{"formula": "Ni5GaP", "sg": "P4/mmm", "xc": "DFT (r2SCAN)", "magnetic moment [μB/atom]": 0.00}
{"formula": "Mn8Si2B3", "sg": "Pmmn, no. 59", "xc": "DFT (r2SCAN)", "remark": "the magnetic order is undecided", "magnetic moment [μB/atom]": 0.00}
{"formula": "CsCeS2", "sg": "R-3m, no. 166", "xc": "r2SCAN+rVV10", "remark": "the magnetic order is undecided", "magnetic moment [μB/atom]": 0.25}
{"formula": "Sr3AlAs3", "sg": "Cmce", "xc": "r2SCAN+rVV10", "magnetic moment [μB/atom]": 0.00}
{"formula": "Rb2Ge2Se5", "sg": "C2/c", "xc": "r2SCAN+rVV10", "magnetic moment [μB/atom]": 0.00}
{"formula": "KLi2Cu3As2", "sg": "R-3m, no. 166", "xc": "DFT (r2SCAN)", "magnetic moment [μB/atom]": 0.00}
{"formula": "CaMgTe2", "sg": "R-3m, no. 166", "xc": "DFT (r2SCAN)", "magnetic moment [μB/atom]": 0.00}
{"formula": "ZrCuSiAs", "sg": "P4/nmm, no. 129", "xc": "optB86b-vdW", "magnetic moment [μB/atom]": 0.00}
{"formula": "Ag6SbF12", "sg": "R-3, no. 148", "xc": "DFT (r2SCAN)", "remark": "the magnetic order is undecided", "magnetic moment [μB/atom]": 0.05}
{"formula": "Bi2Au4O5", "sg": "Pnna, no. 52", "xc": "DFT (r2SCAN)", "magnetic moment [μB/atom]": 0.00}
{"formula": "CuCr2O4", "sg": "I41/amd, no. 141", "experimental value": "saturation moment per atom 0.071 μB (tetragonally distorted normal spinel)", "xc": "r2SCAN+U+rVV10", "remark": "the magnetic order is undecided", "magnetic moment [μB/atom]": 0.71}
{"formula": "Zr2SnC MAX phase", "sg": "P63/mmc", "xc": "DFT (r2SCAN)", "magnetic moment [μB/atom]": 0.00}
{"formula": "Ni2SnO4", "sg": "Fd-3m, no. 227", "xc": "r2SCAN+U", "magnetic moment [μB/atom]": 0.00}
{"formula": "RuB4", "sg": "Pmmn, no. 59", "xc": "DFT (r2SCAN)", "magnetic moment [μB/atom]": 0.00}
{"formula": "ZrGeTe4", "sg": "Cmc21, no. 36", "xc": "r2SCAN+D4", "magnetic moment [μB/atom]": 0.00}
{"formula": "Ca3Tc2O7", "sg": "Cmc21", "xc": "hybrid DFT (HSE06)", "magnetic moment [μB/atom]": 0.00}
{"formula": "BaLa2Se4", "sg": "I-42d", "xc": "hybrid DFT (HSE06)", "magnetic moment [μB/atom]": 0.00}
{"formula": "LaAgZnAs2", "sg": "P21/m, no. 11", "xc": "DFT (r2SCAN)", "magnetic moment [μB/atom]": 0.00}
{"formula": "Ca2PbSnTe4", "sg": "R-3m", "xc": "hybrid DFT (HSE06)", "magnetic moment [μB/atom]": 0.00}
{"formula": "Rb2Ba2O3", "sg": "R-3m", "xc": "DFT (r2SCAN)", "magnetic moment [μB/atom]": 0.00}
{"formula": "Tc2FeGa3", "sg": "P4/mmm, no. 123", "xc": "DFT (r2SCAN)", "magnetic moment [μB/atom]": 0.00}
{"formula": "TaMn2 Laves phase", "xc": "DFT (r2SCAN)", "magnetic moment [μB/atom]": 0.00}
{"formula": "AcTaO4", "sg": "Cmc21, no. 36", "xc": "DFT (r2SCAN)", "magnetic moment [μB/atom]": 0.00}
{"formula": "RhPdSn", "sg": "Pnma, no. 62", "xc": "DFT (r2SCAN)", "magnetic moment [μB/atom]": 0.00}
{"formula": "Co2MnAl", "sg": "Fm-3m, no. 225", "experimental value": "saturation moment per atom 1.002 μB (polycrystal, 4.2 K, magnetisation at 70 kOe)", "xc": "DFT (r2SCAN)", "magnetic moment [μB/atom]": 1.03}
{"formula": "Al4GeO8", "sg": "C2/m, no. 12", "xc": "DFT (r2SCAN)", "magnetic moment [μB/atom]": 0.00}
{"formula": "MnZnSb", "sg": "P21/m, no. 11", "xc": "DFT (r2SCAN)", "magnetic moment [μB/atom]": 0.00}
{"formula": "Fe2Si", "sg": "P-3m1", "xc": "DFT (r2SCAN)", "magnetic moment [μB/atom]": 0.00}
{"formula": "ScAuGe", "sg": "P63mc, no. 186", "xc": "DFT (r2SCAN)", "magnetic moment [μB/atom]": 0.00}
{"formula": "Ti2VO4", "sg": "Cc, no. 9", "xc": "hybrid DFT (HSE06)", "magnetic moment [μB/atom]": 0.00}
{"formula": "CuAlTeS", "sg": "Cc, no. 9", "xc": "DFT (r2SCAN)", "magnetic moment [μB/atom]": 0.00}
{"formula": "KLiBeH4", "sg": "P63", "xc": "DFT (r2SCAN)", "magnetic moment [μB/atom]": 0.00}